Formula & Symmetry & System & Theory & Remark & Result & experiment \\
\hline
elpasolite Cs2KAlF6 & - & - & GGA-PBEsol & - & CBM effective mass 0.44 mₑ & - \\
NaNbO3 (sodium niobate) & Pm-3m & - & PET-OMat-S+D3(BJ) (machine-learned potential) & - & average volume per atom 12.7 A^3/atom & volume = 12.24 Å³/atom (diffraction) \\
Y6N5F & C2/m & - & rMS-RPBEl & doubtful: it includes the strain energy of another functional's geometry & enthalpy of formation -1.78 eV/atom & - \\
LaCoGe & P4/nmm & -2.25% biaxial strain in the (001) plane & mBEEF & - & magnetic moment 0.09 μB per atom & - \\